First-principles data

- Cu3BS3 [P63, no. 173]: HSE06 formation energy from the elements -0.27 eV atom⁻¹
- CdBe3Te4 [I-42m]: PBE formation energy from the elements -0.34 eV atom⁻¹
- Hf-Mo-Re compound Hf2MoRe3 [P63/mmc, no. 194]: PBE D_calc 15.92 g/cm3, atomization energy per atom 7.44 eV atom⁻¹, DOS(EF) 0.90 per eV per atom
- CuFeSe2 (copper iron diselenide) [I-42d, no. 122]: r2SCAN linear response, Monte Carlo Néel temperature from linear-response theory 617 K
- magnesium aluminum tantalum oxide (Mg2AlTaO6) [R3, no. 146]: HSE06 calculated band gap 6.15 eV
- HfZrO2S2 [R-3m], start: r²SCAN: GW (G0W0@r2SCAN) calculated band gap 2.05 eV
- titanium nickel silicide (TiNiSi) [P-62m, no. 189]: r2SCAN atomic volume 12.9 Å³/atom [measured: TiNiSi (Pnma): volume 13.19 Å³/atom (diffraction)]
- NiPdHg4 [P4/mmm]: r2SCAN shear modulus μ 24 GPa, Young modulus 65 GPa
- GaMnSiN3 [Cc, no. 9]: r2SCAN D_calc 4.92 g/cm3, atomization energy per atom 5.06 eV atom⁻¹
- silver bismuth chloride (AgBiCl6) [R-3, no. 148]: r2SCAN+rVV10 net magnetic moment μ 0.00 Bohr magnetons per atom
- Na-Y-Sn compound NaYSn [P63/mmc, no. 194]: PBE net magnetic moment μ 0.00 Bohr magnetons per atom
- potassium magnesium chromium fluoride (KMgCr2F9) [P3m1, no. 156]: r2SCAN+U atomic volume 13.5 Å³/atom
- KTm(SO4)2 [C2/m]: HSE06 (remark: 4f levels left out) calculated band gap 7.70 eV
- cesium strontium vanadium oxide (CsSrVO4) [P21/m, no. 11]: PBE D_calc 3.67 g/cm3, decomposition energy ΔEd (compound minus competing phases) -21 meV/atom, atomization energy per atom 5.50 eV atom⁻¹
- KAu (potassium auride) [Fm-3m, no. 225]: HSE06 calculated band gap 2.54 eV
- Li2ScPb [Fm-3m]: r2SCAN net magnetic moment μ 0.00 Bohr magnetons per atom